DFT results

With PBE, we obtain for SnSiGe (Cm, #8) (+0.8% biaxial strain parallel to (100)) a calculated bandgap energy of 0.0 eV.
Calculations on MoCoSi (F-43m, #216) with PET-OMat-S (machine-learned potential) yield a min. optical phonon freq. at Γ (imag. as negative) of 257.1 cm⁻¹.
With LDA, we obtain for InAl₅N₆ (P3m1, #156) (-0.8% biaxial strain parallel to (0001)) a calculated bandgap energy of 1.5 eV.
With LDA, we obtain for ordered GeS₀.₂₅Se₀.₇₅ (Pm, #6) (uniaxial ε_[001] = +1%, ε_⊥ = 0) (remark: doubtful) a hole effective mass m_h* harmonically averaged over directions of 0.560 m_e.
When WO3 (P4/nmm) is measured, the volume is 13.83 Å³/atom (diffraction). With r2SCAN, we obtain for alpha-WO₃ (P4/nmm, #129) an atomic volume of 14 A^3/atom.
With PET-OMat-S (machine-learned potential), we obtain for HfTi₃AlN₃ (P-6m2, #187) (+2% [11-20] uniaxial strain) a strain energy of 4.356 meV atom⁻¹ and a σ_uniaxial (tensile > 0) of 5.738 GPa.
With LAK, we obtain for NiCu (Amm2, #38) (remark: doubtful) a DOS within ~0.4 eV of E_F of 0.850 states/eV per atom.
With r2SCAN, we obtain for HgInS₂ (P6₃/mmc, #194) a DOS within ~0.2 eV of E_F of 0.257 states/eV per atom.
Calculations on ordered Sn₀.₅₆₂₅Si₀.₄₃₇₅ (Cmm2, #35) with MACE-MPA-0 (machine-learned potential) yield an atomic volume of 28 A^3/atom.
Calculations on MoAsI (Pnma) (at 4 GPa) with PBE+D3(BJ) yield an atomic volume of 21 A^3/atom.
Calculations on SnCdO₂ (P4mm, #99) with LDA yield a calculated smallest valence-to-conduction band gap at the same k-point of 1.034 eV.
Calculations on La₂BiAlO₆ (P-6m2, #187) with RPBE yield a calculated smallest valence-to-conduction band gap at the same k-point of 2.853 eV.
With PET-MAD-S 1.6 (machine-learned potential), we obtain for eta2-AlCu (+2.4% biaxial strain parallel to (100)) a strain energy of 11.34 meV atom⁻¹ and a mean biaxial stress (tension positive) of 5.426 GPa.
Calculations on beta-brass (CuZn) (Pm-3m, #221) (-1.2% biaxial strain parallel to (110)) with revTPSS yield a DOS within ~0.2 eV of E_F of 0.243 states/eV per atom and a ⟨v_F⟩ of 12.96 10⁵ m/s.
As measured, FeAlO3 (Pna21) at ambient pressure has a volume of 9.82 Å³/atom (30 K, diffraction). With PET-OMat-S (machine-learned potential), we obtain for FeAlO₃ (R32, #155) (external pressure of 2 GPa) an atomic volume of 10 A^3/atom.
Calculations on GaAl₂N₃ (Cm, #8) (Cm configuration, 50% heteroatomic pairs) with PBE (remark: doubtful: it includes the strain energy of another functional's geometry) yield an energy measured from that of the Cm ordering with an unlike-pair fraction of 44% of -1.748 meV atom⁻¹.
In the lab, LiF (Fm-3m) shows a band gap of 14.2 eV. With HSE06@PBE, we obtain for LiF (Fm-3m) a calculated bandgap energy of 11.5 eV.
Calculations on Bi₄O₄Cl₃Br (Amm2, #38) (+3% biaxial strain parallel to (001)) with PBE+D3(BJ) yield an electron band mass of 0.40 m_e.
Calculations on Zn₂AsBr (P3m1, #156) with MACE-MPA-0 (machine-learned potential) yield an atomic volume of 28 A^3/atom.
With PBEsol, we obtain for WVN₂ (Pmm2, #25) a DOS within ~0.2 eV of E_F of 0.469 states/eV per atom, a ⟨v_F⟩ of 4.073 10⁵ m/s, a G_H of 246.1 GPa, a VRH Young's modulus of 606.7 GPa, an isotropic Poisson ratio (VRH) of 0.233 and a longitudinal sound speed in the polycrystalline material of 7.749 km/s.
Calculations on otavite (CdCO₃) (R-3c, #167) (+4.5% (0001) biaxial strain, out-of-plane dimension fixed) with HSE06@PBE yield a calculated smallest valence-to-conduction band gap at the same k-point of 4.947 eV.
Calculations on bixbyite Al₂O₃ (Ia-3, #206) with PBEsol yield an electron band mass of 0.38 m_e.
Calculations on Pd4Au3Ag2In3 (P-3m1) with PBEsol yield an atomic volume of 17 A^3/atom.
Calculations on Sr2HfRuO6 (C2/m) (-1% biaxial strain in the (001) plane) with PBE yield a lattice parameter a of 9.767 Å, a lattice constant b of 5.641 Å, a unit-cell parameter c of 5.756 Å, a ρ of 7.036 g/cm^3, an average nearest-neighbor distance of 2.119 Å and a shortest Sr nearest-neighbour distance of 2.578 Å.
With HSEsol, we obtain for La₄NiOS₆ (P6₃mc, #186) a maximum spin magnetic moment on a single atom of 1.533 Bohr magnetons.
With GFN1-xTB (tight binding), we obtain for SnGe (F-43m) (-1.5% biaxial strain in the (001) plane) a min. optical phonon freq. at Γ (imag. as negative) of 231.9 cm⁻¹.
With optB88-vdW, we obtain for HfSnS₄ (P-3m1, #164) (-0.8% [11-20] uniaxial strain) (remark: doubtful) an electron band mass of 0.46 m_e.
Calculations on Sr₄GdGa₉ (R-3m, #166) with PBE+U yield an atomic volume of 24 A^3/atom.
With SevenNet-0 (machine-learned potential), we obtain for AgNiF₄ (Cmmm, #65) a bulk modulus B of 69 GPa.
Calculations on InBSb₂ (R3m, #160) with PBEsol yield a lattice parameter a of 4.081 Å, a unit-cell parameter c of 21.28 Å, a ρ of 5.993 g/cm^3 and an average nearest-neighbor distance of 2.426 Å.
Calculations on B2 CoFe (Pm-3m) (+2% uniaxial strain along [111]) with EAM (force field) yield a strain energy of 4.088 meV atom⁻¹ and a σ_uniaxial (tensile > 0) of 5.549 GPa.
With PBE, we obtain for TiCo (Pm-3m) (remark: not the ground state) an atomic volume of 13 A^3/atom.